DFT results

With r2SCAN with HSE06 band edges, we obtain for Al on the Zn site (Al_Zn) in ordered Mg0.25Zn0.75S (space group I-42m) (2b site (0, 0, 0.5), under growth conditions most favorable to the defect) an energy of defect formation with the Fermi level at the gap centre of -0.44 eV. With r2SCAN meta-GGA, we obtain for the (11-20) surface of MgZn4Se5 (space group P3m1) (ending in MgZn4Se5 over MgZn4Se5) a vertical relaxation of surface magnesium (negative towards the centre of the slab) of -0.19 Å. With r2SCAN meta-GGA, we obtain for AgAsSe2 (11-20) (space group R-3m) (terminated by AgAsSe2 over AgAsSe2) a surface energy per unit area of 0.34 J m-2. Calculations on L21 GaMnCo2 (100) (terminated by 2 Co over MnGa) with r2SCAN meta-GGA yield a workfunction of 4.15 eV. Calculations on CuAs2O6 (100) (space group C2/c) (terminated by half a plane of Cu over O) with r2SCAN meta-GGA yield a vertical relaxation of surface copper (negative towards the centre of the slab) of -0.80 Å. Calculations on a random alloy of MgTa0.714Bi1.286O6 (space group P42/mnm) with HSE06 hybrid DFT yield a calculated Eg of 1.96 eV. With r2SCAN+rVV10, we obtain for the (001) surface of SrZrSe3 (space group Pnma) (ending in Se over Sr) a surface energy per unit area of 0.59 J m-2. With r2SCAN with HSE06 band edges, we obtain for a Cs vacancy (V_Cs) in MgCsH3 (space group R-3m) (Wyckoff position 3a (0, 0, 0)) (remark: further charges may be stable) a no-phonon line energy for electron trapping by the defect in charge state 0 of 2.58 eV and a relaxation energy for electron capture in charge state 0 of 2.85 eV. Calculations on a random alloy of Cu2GeSe1.467S1.533 (space group Imm2) with r2SCAN meta-GGA yield a formation enthalpy of -0.34 eV atom⁻¹. Calculations on Y on Rb's site in Rb2YScTe4 (space group P2/m) (site 1e at 0.5 0.5 0, in the growth that favours it most) with r2SCAN+rVV10 with HSE06 band edges yield a defect formation energy ΔHD,q (q = +2, EF = EV) of -0.68 eV, a defect formation energy ΔHD,q (q = +1, EF = EV) of 0.47 eV and a defect formation energy ΔHD,q (q = 0, EF = EV) of 2.19 eV. Calculations on C on Sb's site in SrMgSbF (space group P4/nmm) (in the growth that favours it most) with r2SCAN with HSE06 band edges yield a defect formation energy ΔHD,q (q = +1, EF = EV) of 2.38 eV, a defect formation energy ΔHD,q (q = 0, EF = EV) of 2.14 eV and a defect formation energy ΔHD,q (q = -1, EF = EV) of 3.10 eV. Calculations on tin dissolved at low concentration in WC-type molybdenum mononitride with r2SCAN meta-GGA (remark: it replaces Mo; with a chemical potential of 0.0 eV for the replaced atom) yield a heat of solution with respect to the pure elemental solute of 3.45 eV. Calculations on Ti3Mg2O8 (110) (space group C2/m) (terminated by O over O and MgTi) with r2SCAN meta-GGA yield a surface energy per unit area of 0.98 J m-2. Calculations on the (110) surface of Ba5Nb2O9(O2) (space group C2/c) (ending in half a plane of Ba4O2 over O, from the bulk band edges) with r2SCAN meta-GGA yield a conduction band minimum below the vacuum level of 0.68 eV. With r2SCAN+rVV10, we obtain for MoSeS (space group P-3m1) a calculated Eg of 0.85 eV. Experimentally, MoSeS (P3m1) has an optical gap of 1.68 eV (film, 1 layer, photoluminescence). Calculations on F on O's site in MgCoBO4 (space group Pnma) (site 8d at 0.15 0.54 0.28, in the growth that favours it most) with r2SCAN with HSE06 band edges yield an energy of defect formation with the Fermi level at the gap centre of 0.94 eV. With r2SCAN+rVV10 with HSE06 band edges, we obtain for interstitial Cd (Cd_i) in wurtzite cadmium sulfide (remark: further charges may be stable) a no-phonon line energy for hole trapping by the defect in charge state +1 of 1.82 eV, a relaxation energy E_rel (hole capture, initial charge +1) of 0.52 eV, a mean phonon energy of the q → q + 1 hole-capture transition with q = +1 of 23 meV, a HR factor S, lower limit (h⁺ capture, charge state +1) of 22.7, a classical activation barrier to radiationless hole capture at a centre of charge +1 of 0.81 eV and an emission peak energy for radiative hole capture in charge state +1 of 1.30 eV. With r2SCAN+rVV10, we obtain for InBi2S4Cl (10-1) (space group C2/m) (terminated by S over S and Bi, from the bulk band edges) a VBM depth below vacuum of 6.83 eV. Calculations on O vacancy in MgSe2O5 (space group Pbcn) (site 8d at 0.19 0.21 0.16) with HSE06 hybrid DFT (remark: further charges may be stable) yield an ε(+1/+2) − Ev of 1.34 eV, an Ec − ε(+1/+2) of 3.05 eV, an ε(0/+1) − Ev of 1.65 eV and an Ec − ε(0/+1) of 2.75 eV. Calculations on Ti2HfSr3O9 (10-10) (space group P-3m1) (terminated by half a plane of O over SrTiO, 2 O and SrHfO) with r2SCAN meta-GGA yield a mean in-plane tensile surface stress of 0.9 N/m. Calculations on niobium(III) oxide (21-34) (space group R-3) (terminated by Nb2O3 over Nb2O3, from the bulk band edges) with r2SCAN meta-GGA yield a conduction band minimum below the vacuum level of 2.95 eV. With r2SCAN meta-GGA, we obtain for Sn3Sc5 (0001) (space group P6_3/mcm) (terminated by half a plane of Sc over Sc3Sn3) a workfunction of 2.92 eV. With r2SCAN with HSE06 band edges, we obtain for B vacancy in Ba3(BO3)As (space group P63/mmc) (in the growth that favours it most) (remark: further charges may be stable) an energy of defect formation with the Fermi level at the gap centre of 4.34 eV. With r2SCAN+rVV10, we obtain for In2Ag2Te3S (110) (space group C2) (terminated by Te over In, from the bulk band edges) a conduction band minimum below the vacuum level of 4.68 eV.